Calculated properties

Compound	Space group	Case	Functional	Remark	Result	experiment
Zn4WO7	F-43m	+1% biaxial strain in the (111) plane	SevenNet-l3i5 (machine-learned potential)	-	strain-induced change in total energy 1.682 meV/atom; mean in-plane stress σ∥ (positive = tensile) 1.976 GPa	-
WSeTe	-	isolated sheet, +2% in-plane biaxial strain	HSE06@PBE	doubtful	valence band maximum below the vacuum level 4.8 eV	-
ordered Ge0.2Sn0.8	No. 166	-	DFT (LDA)	-	calculated Eg 0.0 eV	-
ordered RuGe0.75Si0.25	No. 146	-	HSE06@PBE	doubtful: the step to a band edge, which was taken from another method's bands, may not hold here	calculated Eg^dir 0.355 eV	-
fluorite-type Al2Cu	-	at a pressure of 10 GPa	PET-OMat-S (machine-learned potential)	-	lowest zone-centre optic mode frequency (negative when imaginary) 299.4 cm-1	-
Mg3SSe2	No. 156	-	DFT (PBE)	-	lowest zone-centre optic mode frequency (negative when imaginary) 49.25 cm-1; one-third of the trace of the high-frequency dielectric tensor 4.450; orientationally averaged refractive index in the long-wavelength limit 2.109; refractive index difference ne − no -0.005	-
NaLiSe	No. 216	-	GLLB-SC	-	harmonic mean of the directional hole effective masses 0.905 m₀	-
Pt8Bi2Te	P4/mmm	at 1.5 GPa	LDA (VWN)	-	density of states within about 0.4 eV of the Fermi energy 0.429 states/eV per atom	-
rhombohedral LaCoO3	-	-	HSEsol	-	highest spin moment of any atom 1.991 μ_B	-
ThNiSn	No. 216	-	DFT (PBEsol)	-	ΔHf -0.7 eV per atom	-
Mo2TiNbN4	No. 47	-	DFT (PBEsol)	-	density of states within about 0.2 eV of the Fermi energy 0.586 states/eV per atom	-
Co3Mn	No. 221	-	DFT (PBEsol)	doubtful	net magnetic moment μ 0.3 μB/atom	Co0.75Mn0.25 (alloy, Fm-3m): saturation moment per atom 0.5 μB (magnetisation)
AuSn3	I4/mmm	-	WC	doubtful: it includes the strain energy of another functional's geometry	ΔHf 0.0 eV per atom	-
GeSi2N4	No. 6	(001) biaxial strain, ε = -1.2%	GFN1-xTB (tight binding)	-	average volume per atom 12 Å3/atom	-
WS2	-	isolated sheet, -2% in-plane biaxial strain	DFT (PBE)	without LO-TO splitting	ω_max(Γ) 435 cm-1	-
MnZn4Se5	No. 160	-	DFT (PBE)	-	average volume per atom 25 Å3/atom	-
Ge2Sb2Te5	No. 8	-	DFT (PBE)	-	ΔHf -0.1 eV per atom	Ge2Sb2Te5 (layered tetradymite-like, P-3m1): formation enthalpy -96.16 kJ/mol (298 K, silver-saturated, extrapolated from 455-505 K, EMF of galvanic cells)
ordered GaTe0.5Se0.5	No. 187	at a pressure of 2 GPa	PBE+D3(BJ)	-	a-axis lattice constant 3.887 Å; c-axis length 15.59 Å; density 5.632 g cm⁻³; mean nearest-neighbour (NN) spacing 2.489 Å; shortest Ga–neighbor distance in the first coordination shell 2.405 Å; maximum first-shell Ga–neighbour separation r_max 2.620 Å	-
VCuCl2F	No. 10	-	DFT (r2SCAN)	not the ground state	ΔHf -1.4 eV per atom	-
Cu2CN2	I4/mmm	-	DFT (PBEsol)	-	G_Hill 26.00 GPa; E_VRH 72.66 GPa; elastic stiffness coefficient c11 145.2 GPa; elastic stiffness coefficient c12 76.69 GPa; elastic stiffness coefficient c13 111.6 GPa	-
In3Al2As5	R3m	-	GFN1-xTB (tight binding)	-	average volume per atom 25 Å3/atom	-
TiC	No. 194	-	DFT (LDA)	-	density of states within about 0.2 eV of the Fermi energy 0.125 states/eV per atom; ΔE relative to the B1 phase 319.5 meV/atom	-
Cd2LiGe	No. 216	at a pressure of 3 GPa	r2SCAN+D3(BJ)	-	calculated Eg 0.0 eV	-
WMo3S5Se3	No. 6	-	PBE+D3(BJ)	-	a-axis lattice constant 5.530 Å; lattice parameter b 3.198 Å; c-axis length 12.39 Å; density 6.582 g cm⁻³; mean nearest-neighbour (NN) spacing 2.431 Å; lattice angle β of the conventional cell 90.51 °	-
ScAlNb2O8	No. 21	-	DFT (r2SCAN)	-	calculated Eg 2.3 eV	-
wurtzite InP	P63mc	-	MACE-MPA-0 (machine-learned potential)	-	lowest zone-centre optic mode frequency (negative when imaginary) 59.34 cm-1	-
GeSi2C2Sn	No. 8	+1.5% uniaxial deformation along [010]	SCAN	-	density of states within about 0.2 eV of the Fermi energy 0.028 states/eV per atom	-
PbHgZn3S5	No. 160	-	DFT (LDA)	-	calculated Eg 0.5 eV	-
In6GaTe6Se	No. 160	(0001) biaxial strain, ε = +1%	PET-MAD-S 1.6 (machine-learned potential)	-	strain-induced change in total energy 1.101 meV/atom; mean in-plane stress σ∥ (positive = tensile) 0.590 GPa	-
YScGa4N6	No. 8	(001) biaxial strain, ε = -1.2%	GLLB-SC	-	harmonic mean of the directional hole effective masses 1.443 m₀	-
SnGe7C4	Cm	-	DFT (PBE)	-	density 5.685 g cm⁻³; mean nearest-neighbour (NN) spacing 2.027 Å; a-axis lattice constant 13.44 Å; lattice parameter b 3.560 Å; c-axis length 8.576 Å; lattice angle β of the conventional cell 106.0 °	-
Pb2ZrSnS6	No. 8	-	DFT (r2SCAN)	-	average volume per atom 28 Å3/atom	-